| Compound | Symmetry | System | Method | Remark | Result | measured |
|---|---|---|---|---|---|---|
| Re2SSeTe2 | #160 | - | r²SCAN+rVV10 | - | C13 26.65 GPa; C33 49.65 GPa; C44 17.64 GPa; maximum spin magnetic moment on a single atom 0.806 Bohr magnetons; Poisson's ratio (Voigt–Reuss–Hill average) 0.322 | - |
| SnY2Te4 | #2 | P-1 ordered phase | DFT (r2SCAN) | - | average volume per atom 35.1 A^3/atom | - |
| Ni2Sc7Te2 | #44 | ε = +3% along [100], all other strain components zero | r²SCAN+rVV10 | - | average DOS within approximately ±0.4 eV of the Fermi level 0.867 states/eV per atom; total energy per atom referenced to zero strain 7.755 meV per atom; uniaxial stress (tension positive) 3.679 GPa | - |
| TlK2PO4 | #44 | biaxial ε∥ = +1.5%, (001) plane | MACE-MPA-0 (machine-learned potential) | - | average volume per atom 18.6 A^3/atom | - |
| In2Cu9Ge | #139 | ordered, space group I4/mmm, 56% unlike pairs | hybrid DFT (HSE06) | doubtful: it includes the strain energy of another functional's geometry | E_form -0.01 eV/atom | - |
| PtCo2V3 | #123 | - | DFT (PBEsol) | without LO-TO splitting | top zone-centre optical mode 285 cm-1 | - |
| ZrCaN2 | #166 | in the unit cell of SrZrN2 | DFT (PBEsol) | - | lowest zone-center optical phonon frequency (negative if imaginary) 55.82 cm-1 | - |
| Ti2Ru2CoCuAl2 | I-4 | - | DFT (r2SCAN) | - | E_form -0.65 eV/atom | - |
| RbIrF6 (rubidium hexafluoroiridate(V)) | #166 | - | SevenNet-0 (machine-learned potential) | - | isotropic shear modulus μ (Hill approximation) 3.32 GPa; VRH Young's modulus 9.26 GPa; C11 21.98 GPa; C12 12.34 GPa; C13 8.45 GPa; C33 29.29 GPa | - |
| B2 cadmium monoxide | - | - | DFT (r2SCAN) | - | unit-cell parameter a 2.900 angstrom; mass per unit volume 8.746 g/cm³; avg. NN distance rNN 2.511 angstrom | CdO (cubic, Fm-3m): density = 8150 kg/m³ (298 K) |
| Al4NiPtRu2 | #99 | - | hybrid DFT (HSE06) | - | lowest zone-center optical phonon frequency (negative if imaginary) 75.87 cm-1 | - |
| Ga2Fe2O5 | #164 | ferromagnetic (11-20) planes stacked antiferromagnetically | r²SCAN-L | - | net magnetic moment μ 0.00 μB/atom | - |
| TiSc3O | #221 | - | MGGAC | not the ground state; doubtful: differences from other cells or methods may come from unequal k-meshes, smearings or other settings | maximum spin magnetic moment on a single atom 1.378 Bohr magnetons | - |
| Zn5HgS5Se | #156 | - | hybrid DFT (HSE06) | - | average volume per atom 21.4 A^3/atom | - |
| MnBBiO | #26 | - | DFT (PBEsol) | - | net magnetic moment μ 0.00 μB/atom | - |
| Zn3Cd3SeTe5 | #10 | 4.5 GPa | PBEsol+D3(BJ) | - | average DOS within approximately ±0.4 eV of the Fermi level 0.369 states/eV per atom | - |
| Ti2Zr2Ge3 | #12 | - | DFT (PBEsol) | - | average DOS within approximately ±0.2 eV of the Fermi level 0.626 states/eV per atom | - |
| Cu2TlRbH4 | #216 | - | PET-OMat-S (machine-learned potential) | - | longitudinal sound speed in the polycrystalline material 3.469 km/s; transverse sound velocity vt of the polycrystalline aggregate 1.501 km/s; θD from the mean sound velocity 207.5 K | - |
| ZnIr3La4 | #25 | +4.5% uniaxial strain parallel to [100] | DFT (r2SCAN) | - | average DOS within approximately ±0.2 eV of the Fermi level 0.652 states/eV per atom; total energy per atom referenced to zero strain 9.026 meV per atom; uniaxial stress (tension positive) 2.593 GPa | - |
| Sr3ZnO4 | Amm2 | on the lattice of Ba3ZnO4 | GW (G0W0 from r²SCAN) | - | optical absorption threshold at 10 per micron 3.947 eV; 589 nm reflectivity 8.514 %; 589 nm refractive index 1.824; extinction coefficient k at 589 nm 0.000; 193 nm refractive index 2.084; extinction coefficient k at 193 nm 0.563 | - |
| ZnPbSrSb2 | #36 | in the unit cell of SrSnZnSb2 | TPSS | - | average DOS within approximately ±0.2 eV of the Fermi level 0.072 states/eV per atom | - |
| Ni7Si | #225 | - | DFT (PBEsol) | - | average volume per atom 10.4 A^3/atom | - |
| C10H12Br2CuN4O2 | #2 | 1 GPa | Hartree-Fock | - | net magnetic moment μ 0.03 μB/atom | - |
| Cu2USi2 | #129 | biaxial ε∥ = +2%, (100) plane | hybrid DFT (HSE06) | - | calculated band-gap energy 0.00 eV | unstrained Cu2USi2 (I4/mmm): band gap = 0 eV (a metal, no gap) |
| Sn8Ru | #189 | - | r²SCAN+rVV10 | - | average volume per atom 25.1 A^3/atom | - |
| ScGe2SbTe5 | P3m1 | at 2 GPa | hybrid DFT (HSE06) | - | calculated band-gap energy 0.53 eV | - |
| Ni2MnAs | #123 | biaxial ε∥ = -2.4%, (001) plane | DFT (LDA) | - | average DOS within approximately ±0.4 eV of the Fermi level 0.665 states/eV per atom; maximum spin magnetic moment on a single atom 2.437 Bohr magnetons | - |
| RbPbCl3 (rubidium lead trichloride) | #167 | - | DFT (r2SCAN) | - | average volume per atom 34.3 A^3/atom | - |
| MoTa5 | #65 | 4 GPa | DFT (r2SCAN) | - | average volume per atom 17.3 A^3/atom | - |
| Sn4Ni3 | #12 | - | DFT (r2SCAN) | - | shortest Sn nearest-neighbour distance 2.534 angstrom; distance from Sn to its farthest first-shell neighbor 2.943 angstrom | - |
| PbCoIrMn | #216 | in the unit cell of MnIrCoGe | DFT (r2SCAN) | - | C12 342.1 GPa; C44 153.1 GPa; maximum spin magnetic moment on a single atom 3.540 Bohr magnetons; Poisson's ratio (Voigt–Reuss–Hill average) 0.386; longitudinal sound speed in the polycrystalline material 5.471 km/s; transverse sound velocity vt of the polycrystalline aggregate 2.355 km/s | - |
| corundum-type Ta2Mg4O9 | - | - | DFT (r2SCAN) | - | electron band mass 1.27 m0 | - |